At the r2SCAN+rVV10 level, Be13 Cu2 Te14 [No. 160] shows a bulk modulus of 62 GPa.

At the DFT (r2SCAN) level, Ba2 O6 Ti1 Zr1 [No. 225] shows a computed band gap of 2.81 eV. In experiments on Ba2 O6 Ti1 Zr1 (alloy, Pm-3m), the band gap is 3.3 eV (diffuse reflectance).

At the r2SCAN+rVV10 level, Pb1 S5 Sn2 [No. 62] shows a shear modulus of 19 GPa and a Young's modulus of 44 GPa.

According to r2SCAN+U, Ba2 O6 Pt1 Ti1 [No. 225] (temperature: 300) has a lattice thermal conductivity in its best direction at 300 K by the Boltzmann equation in r2SCAN+U of 7.34 W/(m K), a mean lattice thermal conductivity with one isotope of each element at 300 K by the Boltzmann equation in r2SCAN+U of 7.38 W/(m K), a share of the heat-carrying phonons' scattering that is by four-phonon collisions at 300 K by the Boltzmann equation in r2SCAN+U of 4.3 %, a free path beyond which half of the heat is carried at 300 K by the Boltzmann equation in r2SCAN+U of 42.7 nm, a lattice thermal conductivity along a at 300 K by the Boltzmann equation in r2SCAN+U of 7.34 W/(m K) and a lattice thermal conductivity along b at 300 K by the Boltzmann equation in r2SCAN+U of 7.34 W/(m K).

According to DFT (r2SCAN), the (101) facet of Al10 Li5 N20 Nb3 V2 [No. 4] has a surface energy of 1.73 J/m2.

At the DFT (r2SCAN) level, Ca2AgCuO4 [Cmce] shows a formation energy of -1.88 eV/atom.

According to DFT (r2SCAN), the (001) surface of WO3 [P2] (remark: perhaps lowered by a distortion) has a surface energy of 0.58 J/m2.

According to DFT (r2SCAN), the (112) facet of Mg1 O3 Pt1 [No. 14] has a surface energy of 1.86 J/m2.

According to r2SCANh, Cd2 O8 Pb3 [No. 186] has a formation energy of -1.02 eV/atom.

According to optB88-vdW, Bi2 Ni1 [No. 225] has a computed band gap of 0.00 eV.

At the DFT (r2SCAN) level, the (131) surface of Ta3Re2B2 [Cmmm] shows a surface energy of 3.61 J/m2.

According to r2SCAN+rVV10, Ge1 Hf1 Te1 [No. 129] has a volume of 21.1 Å³/atom. When Ge1 Hf1 Te1 (P4/nmm) is measured, the volume is 21.22 Å³/atom (diffraction).